Compound  Symmetry  Case  Theory  Remark  Result  expt.
GeSi₄C  Cm  -  HSE12s  -  electronic density of states near the Fermi level (within about 0.4 eV) 0.054 states/eV per atom  -
Ba2Mg2Al  C2/m  -  LDA  -  electronic density of states near the Fermi level (within about 0.4 eV) 0.830 states/eV per atom  -
Ti2Cu3Ag  P-6m2  -  LDA (VWN)  -  electronic density of states near the Fermi level (within about 0.4 eV) 0.728 states/eV per atom  -
Hf₂Nb₃Mo  Cmmm  -  PBEsol  -  electronic density of states near the Fermi level (within about 0.4 eV) 1.159 states/eV per atom; isotropic shear modulus μ (Hill approximation) 49.05 GPa; E_Hill 133.1 GPa; highest Γ-point phonon frequency of the simulation cell 207.8 1/cm; energy relative to the composition-weighted average of Hf₅Mo and Nb₅Mo in their Cmmm forms 44.07 meV/atom; Voigt-Reuss-Hill Poisson ratio ν_VRH 0.357  -
In₄Sn  C2/m  -  LDA  -  electronic density of states near the Fermi level (within about 0.4 eV) 0.444 states/eV per atom  -
CdSnGePAs  P1  -  AM05  -  electronic density of states near the Fermi level (within about 0.4 eV) 0.130 states/eV per atom  -
Ca₆Ni₃Pd₂Rh  Immm  -  HISS  -  electronic density of states near the Fermi level (within about 0.4 eV) 0.349 states/eV per atom; highest Γ-point phonon frequency of the simulation cell 233.2 1/cm; energy relative to the composition-weighted average of Ca₂NiPd and Ca₂NiRh in their Fm3̄m forms 4.654 meV/atom  -
Ti₃MgN₂  P6₃/mmc  -  r²SCAN+D3(BJ)  -  electronic density of states near the Fermi level (within about 0.4 eV) 0.518 states/eV per atom  -
NbPt  P4/mmm  -  HSE06  -  electronic density of states near the Fermi level (within about 0.4 eV) 0.435 states/eV per atom  -
Sn4P5N3  R3  -  PBEsol  -  electronic density of states near the Fermi level (within about 0.4 eV) 0.249 states/eV per atom; energy relative to the composition-weighted average of SnN₂ and SnP₂ in their Pa3̄ forms 62.59 meV/atom  -
Mg₃Y₆Al₂In  Immm  +4.5% shear deformation between [010] and [001]  r2SCAN  -  electronic density of states near the Fermi level (within about 0.4 eV) 0.580 states/eV per atom; strain energy E_s 9.982 meV/atom; τ_shear 2.777 GPa  -
In2Sc2Ni  Fmmm  -  TM  -  electronic density of states near the Fermi level (within about 0.4 eV) 0.795 states/eV per atom  -
Ge₃Sb₄  Fd3̄m  -  LDA  -  electronic density of states near the Fermi level (within about 0.4 eV) 0.692 states/eV per atom  -
Y6BiO12  R-3  -  HSE06  -  electronic density of states near the Fermi level (within about 0.4 eV) 0.469 states/eV per atom  -
Ti₂NbMoN₂  P4mm  -  BEEF-vdW  -  electronic density of states near the Fermi level (within about 0.4 eV) 0.572 states/eV per atom  -
TiMo₃S₄Te₄  P3m1  [112̄0] axis strained uniaxially by +1%  r2SCAN  -  electronic density of states near the Fermi level (within about 0.4 eV) 0.317 states/eV per atom  -
CaCuSb  P4/nmm  -  PBEsol  -  electronic density of states near the Fermi level (within about 0.4 eV) 0.174 states/eV per atom; highest Γ-point phonon frequency of the simulation cell 206.0 1/cm  -
Au2NaAg5  Cmmm  -  r2SCAN  -  electronic density of states near the Fermi level (within about 0.4 eV) 0.254 states/eV per atom; isotropic shear modulus μ (Hill approximation) 27.72 GPa; E_Hill 75.58 GPa; highest Γ-point phonon frequency of the simulation cell 225.7 1/cm; Voigt-Reuss-Hill Poisson ratio ν_VRH 0.363; longitudinal sound speed in the polycrystalline material 3.391 km/s  -
AlB2  P6/mmm  -  HSE12  -  electronic density of states near the Fermi level (within about 0.4 eV) 0.101 states/eV per atom  -
Ni₉In₂Sb  P3̄m1  -  r2SCAN  -  electronic density of states near the Fermi level (within about 0.4 eV) 0.741 states/eV per atom; spin polarization around the Fermi energy -32.53 %; highest Γ-point phonon frequency of the simulation cell 263.4 1/cm; max. atomic spin moment m_s 0.204 μ_B; energy relative to the composition-weighted average of Ni₃In and Ni₃Sb in their Pm3̄m forms -16.33 meV/atom  -
ScNi₂Si₂  I4/mmm  using the EuNi₂Si₂ cell parameters  r2SCAN  -  electronic density of states near the Fermi level (within about 0.4 eV) 0.674 states/eV per atom; highest Γ-point phonon frequency of the simulation cell 363.9 1/cm  -
Zr₃Ru₃Ir₃Al₂In  Imm2  -  optB86b-vdW  -  electronic density of states near the Fermi level (within about 0.4 eV) 0.176 states/eV per atom  -
Cd₃HgO₄  Pm3̄m  -  LDA  -  electronic density of states near the Fermi level (within about 0.4 eV) 0.102 states/eV per atom; highest Γ-point phonon frequency of the simulation cell 400.1 1/cm; energy relative to the composition-weighted average of CdO and HgO in their Fm3̄m forms 0.696 meV/atom  -
In₄Al₂NSb₅  Pm  -  r2SCAN  -  electronic density of states near the Fermi level (within about 0.4 eV) 0.141 states/eV per atom  -
Hf₈Al₃Pb  P422  -  PBEsol  -  electronic density of states near the Fermi level (within about 0.4 eV) 0.923 states/eV per atom; isotropic shear modulus μ (Hill approximation) 58.40 GPa; E_Hill 149.5 GPa; highest Γ-point phonon frequency of the simulation cell 377.7 1/cm; energy relative to the composition-weighted average of Hf₂Pb and Hf₂Al in their I4/mcm forms -22.77 meV/atom; Voigt-Reuss-Hill Poisson ratio ν_VRH 0.280  -
W₃VSi₂C₆  P3m1  external pressure of 10 GPa  WC  -  electronic density of states near the Fermi level (within about 0.4 eV) 0.479 states/eV per atom  -
Ti₆Al₃CN₂  C2/m  using the Hf₆Al₃CN₂ cell parameters  r²SCAN+D3(BJ)  -  electronic density of states near the Fermi level (within about 0.4 eV) 0.644 states/eV per atom  -
In₄Al₂N₅As  P3m1  -  r²SCAN+SOC  -  electronic density of states near the Fermi level (within about 0.4 eV) 0.049 states/eV per atom  -
Eu₂NiPdZn₂Al₄  Amm2  -  PBEsol  -  electronic density of states near the Fermi level (within about 0.4 eV) 1.708 states/eV per atom; spin polarization around the Fermi energy 67.28 %; isotropic shear modulus μ (Hill approximation) 33.29 GPa; E_Hill 87.81 GPa; highest Γ-point phonon frequency of the simulation cell 334.8 1/cm; max. atomic spin moment m_s 6.681 μ_B  -
spinel MgV2O4  Fd-3m  +1.6% uniaxial strain along [001], other dimensions held  PBEsol+SOC  not the ground state  electronic density of states near the Fermi level (within about 0.4 eV) 0.648 states/eV per atom; max. atomic spin moment m_s 1.765 μ_B; largest single-atom μ_orb (magnitude) 0.040 μ_B  MgV2O4 (Fd-3m): ordered moment = 0.47 μB (for V, the component along c, at a low temperature, by neutron diffraction, on a single crystal)
V₄PdPt  P2/m  -  vdW-DF-cx  -  electronic density of states near the Fermi level (within about 0.4 eV) 1.040 states/eV per atom  -
Ta₄Mo₃Pt  Pmmm  -  PBEsol  -  electronic density of states near the Fermi level (within about 0.4 eV) 0.630 states/eV per atom; isotropic shear modulus μ (Hill approximation) 99.36 GPa; E_Hill 263.5 GPa; highest Γ-point phonon frequency of the simulation cell 249.6 1/cm; Voigt-Reuss-Hill Poisson ratio ν_VRH 0.326; longitudinal sound speed in the polycrystalline material 5.008 km/s  -